| Formula | Symmetry | Case | experimental value | Functional | Remark | Result |
|---|---|---|---|---|---|---|
| inverse spinel cobalt ferrite | Imma | - | - | HSEsol | - | Co spin magnetic moment m_s 2.56 Bohr magnetons; Fe spin magnetic moment m_s 3.97 Bohr magnetons |
| hexagonal calcium zinc oxysulfide (CaZnOS) | P63mc | - | - | PBE0 | - | formation energy per atom -2.0 eV per atom |
| monoclinic Ni3Sn4 | C2/m | - | - | r²SCANh | - | single-crystal elastic constant C33 190 GPa; single-crystal elastic constant C44 76.3 GPa; single-crystal elastic constant C66 50.0 GPa |
| 2H-tungsten diselenide | P63/mmc | - | formation enthalpy -185.3 kJ/mol, or -0.6402 eV/atom (298 K) | PBE0 | - | formation energy per atom -0.6 eV per atom |
| TbMnO3 | Pnma | - | smallest direct gap 1.7 eV (single crystal, 295 K, ellipsometry) | LAK | 4f levels left out | calculated minimum vertical gap between the valence and conduction bands 0.44 eV |
| YbTe | Fm-3m | - | bulk modulus 46 GPa (powder, high-pressure X-ray diffraction) | r²SCAN+D3 | - | bulk modulus B 44 GPa |
| hexagonal perovskite Ba5Ta4O15 | - | - | - | revPBE | - | calculated minimum vertical gap between the valence and conduction bands 3.24 eV |
| L12 Fe3Pt | Pm-3m | - | - | revTPSS | - | formation energy per atom 0.0 eV per atom |
| inverse spinel NFO | Imma | - | NiFe2O4 (inverse spinel, Fd-3m): highest zone-centre phonon 704 cm⁻¹ (single crystal, 300 K, polarized Raman spectroscopy) | revPBE+D3 | D3 may have made this false; without LO-TO splitting | highest optical phonon frequency at Γ 618 cm⁻¹ |
| VAu2 | Cmcm | - | - | r²SCAN0 | in its own antiferromagnetic order | net magnetization 0.0 μB/atom |
| orthorhombic terbium scandate (TbScO3) | Pnma | - | - | PBEsol | - | formation energy per atom -3.6 eV per atom |
| antifluorite K2Se | Fm-3m | on the r2SCAN+rVV10 structure | - | G0W0@r²SCAN, plus r²SCAN's shift by spin-orbit coupling | - | calculated band gap E_g 4.0 eV |
| hexagonal sodium peroxide (Na2O2) | P-62m | - | a = 6.22, c = 4.47 Å (hexagonal) | optB86b-vdW | - | cell parameter a 6.209 Å; c-axis lattice parameter 4.464 Å |
| delafossite CoPdO2 | R-3m | - | - | vdW-DF-cx | - | formation energy per atom -0.9 eV per atom |
| Co2VGa | Fm-3m | - | volume 12.08 Å³/atom (diffraction) | revPBE+D3 | - | cell volume per atom 11 Å³ per atom |
| LiCrGe2O6 pyroxene | - | - | ordered moment 2.33 μB (for Cr) | B3LYP | - | Cr spin magnetic moment m_s 2.40 Bohr magnetons |
| monoclinic rubidium tetrachloroaurate (RbAuCl4) | C2/c | - | optical gap 2.37 eV (layered ABX4 type, monoclinic, powder absorption spectroscopy) | HSE06 | - | calculated band gap E_g 3.4 eV |
| tetragonal gold monoiodide (AuI) | P42/ncm | - | - | HSE06, corrected for spin-orbit coupling | - | calculated band gap E_g 3.4 eV |
| orthorhombic SrMgSnSe4 | Fdd2 | - | volume 28.47 Å³/atom (293 K, diffraction) | vdW-DF-cx | - | cell volume per atom 28 Å³ per atom |
| In6S7 | P21/m | - | volume 22.86 Å³/atom (diffraction) | RPBE | - | cell volume per atom 25 Å³ per atom |
| trigonal platinum diselenide (PtSe2) | P-3m1 | - | - | LAK | - | formation energy per atom -0.4 eV per atom |
| TiBr2 | P-3m1 | - | - | r²SCAN+U+rVV10 | - | Ti spin magnetic moment m_s 1.61 Bohr magnetons |
| γ-copper iodide | - | - | a = 6.043 Å (sphalerite, 298 K) | HSE06 | - | cell parameter a 6.095 Å |
| tetragonal strontium molybdate | - | on the r2SCAN structure | - | PBE0 | - | calculated minimum vertical gap between the valence and conduction bands 6.02 eV |